First-principles data

GaAl5N6 (R3)
functional: DFT (PBEsol)
reciprocal of the direction-averaged inverse hole effective mass: 0.679 m0
G_VRH: 117.4 GPa
Young's modulus (Voigt–Reuss–Hill average): 294.5 GPa
elastic stiffness coefficient c11: 374.1 GPa
elastic stiffness coefficient c12: 135.7 GPa

FePt2 (I4/mmm, #139)
functional: DFT (PBEsol)
magnetic moment per atom: 1.19 Bohr magnetons per atom

fcc copper
functional: DFT (PBE)
D(E) averaged from about 0.2 eV below to about 0.2 eV above E_F: 0.304 states/eV per atom
mean magnitude of the group velocity on the Fermi surface: 10.89 10⁵ m/s
G_VRH: 50.70 GPa
Young's modulus (Voigt–Reuss–Hill average): 135.6 GPa
elastic stiffness coefficient c11: 174.5 GPa
elastic stiffness coefficient c12: 121.9 GPa
experiment: shear modulus = 45 GPa (fcc), Young's modulus = 117 GPa (fcc), C11 = 169 GPa, C12 = 122.1 GPa (fcc)

ReCrS4 (P-6m2)
functional: optB86b-vdW
remark: doubtful: it includes the strain energy of another functional's geometry
E_f: -0.61 eV atom⁻¹

hexagonal-diamond Ge (P63/mmc), +0.8% uniaxial strain along [11-20]
functional: PET-OMat-S (machine-learned potential)
E_strain: 0.420 meV per atom
σ (uniaxial, tension positive): 0.736 GPa

CPRu (Pmm2, #25)
functional: MACE-MPA-0 (machine-learned potential)
min. optical phonon freq. at Γ (imag. as negative): -120.1 1/cm

Bi2S3, sheet
functional: HSE06@PBE
IP: 6.86 eV

CdZnO2 (P-4m2), +1.2% biaxial strain in the (001) plane
functional: DFT (PBEsol)
E_strain: 0.765 meV per atom
avg. in-plane stress (+ = tension): 0.759 GPa